{"formula": "ZnSe", "sg": "P63/mmc", "xc": "LDA", "mean atomic volume [A^3/atom]": 18.4, "experiment": "ZnSe (F-43m): volume 22.55 Å³/atom (diffraction)"}
{"formula": "Ba7Bi3S2", "sg": "No. 139", "xc": "optB88-vdW", "remark": "doubtful: it includes the strain energy of another functional's geometry", "E_form [eV/atom]": -1.40}
{"formula": "Y2CoPt3Si4", "sg": "No. 115", "xc": "r2SCAN+rVV10", "E_form [eV/atom]": -1.08}
{"formula": "VFeCoGe", "sg": "No. 99", "xc": "PBEsol", "bulk modulus B [GPa]": 222}